cubic FeKO3 (space group Pm-3m), up-up-down magnetic order; PBEsol+SOC; magnetization M: 0.33 μB per atom
cubic AlPtRhRu (space group F-43m); AM05 (remark: doubtful: the average over energy may be far from the value at the Fermi level itself, and can even change the other way); mean density of states in a window of roughly ±0.2 eV centred on EF: 1.448 states/eV per atom
orthorhombic Ag3AlLa2 (space group Fmmm), +2.25% shear, axes [001] and [010]; r2SCAN; mean density of states in a window of roughly ±0.4 eV centred on EF: 0.757 states/eV per atom; strain energy per atom: 0.983 meV atom⁻¹; shear stress component: 0.575 GPa
orthorhombic Al2Ru (space group Fddd); r2SCAN+rVV10; calculated Eg^dir: 1.331 eV
B2NSb, sheet; LDA (remark: without LO-TO splitting); highest-frequency Γ mode without LO–TO splitting: 1147 1/cm
Bi2RuTiO6 (space group C2/m); SCAN; mean density of states in a window of roughly ±0.2 eV centred on EF: 0.292 states/eV per atom
rhombohedral AuF6I (space group R-3); PBEsol (remark: doubtful); electron effective mass: 0.55 m_e
L12 FePd3; HSE06; magnetization M: 1.16 μB per atom [expt.: saturation moment per atom = 1.147 μB (experimental moment per unit cell)]
triclinic AuCdF5 (space group P-1); PBEsol; mean atomic volume: 16.5 Å³ per atom
orthorhombic Hf2O8TiW (space group C222); optPBE-vdW; mean atomic volume: 13.3 Å³ per atom
hexagonal Fe2Pd7 (space group P-62m); PET-OMat-S (machine-learned potential); arithmetic mean of the Voigt and Reuss shear moduli: 51.38 GPa; E_VRH: 138.1 GPa; c11: 242.1 GPa; c12: 120.2 GPa; c13: 91.31 GPa; c33: 240.4 GPa
monoclinic GdHO2 (space group P2_1/m); HSE06; maximum local spin moment: 6.868 μ_B
tetragonal ordered CoGa0.2Al0.8 (space group P4/mmm); PET-OMat-S (machine-learned potential); formation energy from the elements: -0.54 eV/atom
BiGaSO6 (space group P312); PBEsol; mean atomic volume: 11.3 Å³ per atom
orthorhombic As2GeTi4Zr2 (space group Amm2); AM05; mean density of states in a window of roughly ±0.2 eV centred on EF: 0.554 states/eV per atom
orthorhombic Rh3TiZr2 (space group Immm), +4.5% axial strain in the [001] direction; PBEsol; mean atomic volume: 17.0 Å³ per atom
cubic NaUO3 (sodium uranate(V)) (space group Pm-3m); r2SCAN; mean atomic volume: 15.6 Å³ per atom [expt.: NaUO3 (Pnma): volume = 14.11 Å³/atom (diffraction)]
rhombohedral O12WY6 (space group R-3), [0001] axis strained by +2%, remaining dimensions unchanged; r2SCAN (remark: doubtful); electron effective mass: 5.90 m_e
TiCo4Cu (space group F-43m); EAM (force field); K0: 151 GPa
trigonal Cd3Mg3Se5Te (space group P3m1); r2SCAN; formation energy from the elements: -1.06 eV/atom
hexagonal NpP (neptunium monophosphide) (space group P-6m2); HSE06; mean density of states in a window of roughly ±0.2 eV centred on EF: 0.277 states/eV per atom; electron spin polarization in an energy window around EF: 97.74 %; maximum local spin moment: 3.614 μ_B; ΔE relative to the B1 phase: 392.2 meV atom⁻¹ [expt.: NpP (NaCl type, Fm-3m): ordered moment = 2.3 μB (for Np, larger of two moments in 3+3- structure)]
tetragonal InN4PZn2 (space group I-4); r2SCAN; mean atomic volume: 11.6 Å³ per atom
trigonal Mo3S2Te6Zr (space group P3m1), in the TiMo3S2Te6 lattice; r2SCAN+rVV10; mean density of states in a window of roughly ±0.4 eV centred on EF: 0.359 states/eV per atom
tetragonal AgTi2 (space group I4/mmm), +1.5% axial strain in the [100] direction; r2SCAN; lattice constant c: 11.68 Å; ρ_calc: 6.564 g/cm^3; mean nearest-neighbour distance: 2.829 Å; min. Ag–1NN distance: 2.899 Å; longest Ag–X distance (X = first-shell neighbor): 2.986 Å; avg. transverse strain εT: -0.484 % [expt.: unstrained AgTi2 (MoSi2 type (C11b), I4/mmm): a = 2.96, c = 11.85 Å (converted to the accepted unit cell)]